DFT (PBEsol) gives gamma-copper monobromide (space group F-43m, no. 216) (at 2 GPa) (remark: without LO-TO splitting) a highest zone-center phonon frequency of 161 cm⁻¹. Measurements on CuBr (F-43m) at ambient pressure find a highest zone-centre phonon of 135 cm⁻¹ (77 K, inelastic neutron scattering).

DFT (PBE) gives TiMoN₂ (titanium molybdenum nitride) (space group P-6m2, no. 187) (remark: without LO-TO splitting) a highest zone-center phonon frequency of 583 cm⁻¹.